First-principles data

InGaN2 (Cm), +5.4% shear strain between [100] and [010] / GW (G0W0 from PBE) / calculated Eg^dir: 0.926 eV; vs observed: In0.5Ga0.5N (alloy, wurtzite, P63mc): band gap 1.75 eV (film, 295 K, optical absorption)
CsCl-type rubidium bromide / PET-MAD-S 1.6 (machine-learned potential) / volume: 35 Å^3/atom; vs observed: RbBr (Fm-3m): volume 40.65 Å³/atom (diffraction)
γ-magnesium hydride (Pbcn), started as Pca21 / PBEsol / volume: 10 Å^3/atom; vs observed: MgH2 (P42/mnm): volume 10.27 Å³/atom (diffraction)
Cl6CuK2Sb (Fm-3m), on the lattice of K2CuSbBr6 / HSE03 / calculated Eg^dir: 2.675 eV